Compound; Space group; System; Method; Remark; Result; measured
Mg2Cd3TeS4; #119; -; r2SCAN; -; ΔH_f -1.1 eV per atom; -
Ca2Mg5Si8O22F2; C2/m; -; r2SCAN; -; ΔH_f -3.2 eV per atom; -
(40-1)-oriented MnSc2Se2S2 surface; #8; -; r2SCAN; -; surface energy σ 0.5 J m⁻²; -
CaMg2Cu2; #12; -; r2SCAN; -; "crystallographic density D_x 3.37 g/cm^3; energy relative to competing phases 50 meV per atom; cohesive energy 2.74 eV per atom; total DOS at the Fermi energy 0.43 per eV per atom"; -
KScSiO4; #159; -; r2SCAN; -; r2SCAN-calculated ε_inf 2.59; -
V2FeSi; #40; -; r2SCAN; -; ΔH_f -0.4 eV per atom; -
FeAlSi; #107; -; r2SCAN; -; cell volume per atom 12 Å3/atom; -
Nb3Ni3C; Fd-3m; -; r2SCAN; -; "crystallographic density D_x 8.56 g/cm^3; energy relative to competing phases 87 meV per atom; cohesive energy 6.17 eV per atom; total DOS at the Fermi energy 0.90 per eV per atom"; -
(11-20)-oriented CdZn4S5 surface; #156; -; r2SCAN; -; surface energy σ 0.4 J m⁻²; -
(01-18)-oriented Mg3Rh4Pb surface; #166; -; r2SCAN; -; surface energy σ 1.6 J m⁻²; -
(21-30)-oriented Zr2GaN surface; #194; -; r2SCAN; -; electron work function 3.1 eV; -
Zn3Al2Te6; #5; -; G₀W₀@r²SCAN (with r²SCAN's spin-orbit coupling added); -; "computed smallest direct gap from G0W0 with spin-orbit coupling 2.51 eV; smallest vertical gap minus band gap by single-shot GW including spin-orbit effects 0.03 eV"; -
AgCuCdSiS4; #82; -; r2SCAN; -; cell volume per atom 21 Å3/atom; -
Ba2Ru3O10; #12; -; r2SCAN; -; "modulus of rigidity (G) 54 GPa; Young's modulus of elasticity 139 GPa"; -
Li6PdZn2; R-3m; (12-32) surface; r2SCAN; -; surface energy σ 0.7 J m⁻²; -
TiTaC2; R-3m; (10-14) surface; r2SCAN; -; surface energy σ 1.7 J m⁻²; -
KAl3Si3O10(OH)2; #9; -; r2SCAN; -; bulk modulus 58 GPa; KAl3Si3O10(OH)2 (muscovite, C2/c): bulk modulus = 61.4 GPa (isothermal, powder XRD compression)
MgTe; Fm-3m; -; r2SCAN; -; ΔH_f -1.0 eV per atom; MgTe (wurtzite (B4), P63mc): formation enthalpy = -208 kJ/mol (298 K)
ZrMnSi2; #71; -; r2SCAN; -; cell volume per atom 15 Å3/atom; volume = 14.72 Å³/atom (diffraction)
RbKSiO3; #12; -; r2SCAN; -; "modulus of rigidity (G) 17 GPa; Young's modulus of elasticity 44 GPa"; -
SrBi2O6; #162; -; HSE06; -; computed smallest valence-to-conduction band separation at the same k-point 2.95 eV; -
(10-11)-oriented ScAsO3 surface; #160; -; r2SCAN; may be polar; surface energy σ 1.7 J m⁻²; -
(010)-oriented Al5As3S3 surface; #25; -; r2SCAN; -; surface energy σ 0.8 J m⁻²; -
(201)-oriented Fe2Co5 surface; #12; -; r2SCAN; -; surface energy σ 2.7 J m⁻²; -
HgCd3Te4; #215; -; r²SCAN+rVV10; -; ΔH_f -0.4 eV per atom; -
Fe7Al12; P-1; -; PBEsol; -; "modulus of rigidity (G) 75.4 GPa; Young's modulus of elasticity 191 GPa"; -
Li4SrP3; P4/mmm; -; r2SCAN; -; magnetic moment per atom 0.0 μ_B/atom; -
(001)-oriented Ba2Ca2As2O surface; #139; -; r2SCAN; -; surface energy σ 0.3 J m⁻²; -
Ti2ZnN; #63; -; r²SCAN+DMFT at 600 K with a fixed double counting, paramagnetic; -; "gap in the paramagnetic DMFT spectral function 0.0 eV; ratio of the DMFT effective mass to the band mass 1.17; Sommerfeld coefficient γ per formula unit from DMFT 5.3 mJ/(mol K²); largest DMFT instantaneous local moment m_inst along the spin quantisation axis 1.61 Bohr magnetons; max. long-lived local moment m_z (DMFT, PM phase) 0.11 Bohr magnetons"; -
SrP; #189; -; diffusion Monte Carlo on cohesion (with LDA's fixed nodes, against r²SCAN+rVV10); -; change in cohesive energy on going from DFT to diffusion QMC -0.34 eV per atom; -
Th2BeB10; #55; -; HSE06; -; computed band-gap energy 0.0 eV; -
NaInSe2; #166; -; AFQMC on cohesion (against r²SCAN+rVV10); -; AFQMC correction to the cohesive energy -0.08 eV per atom; -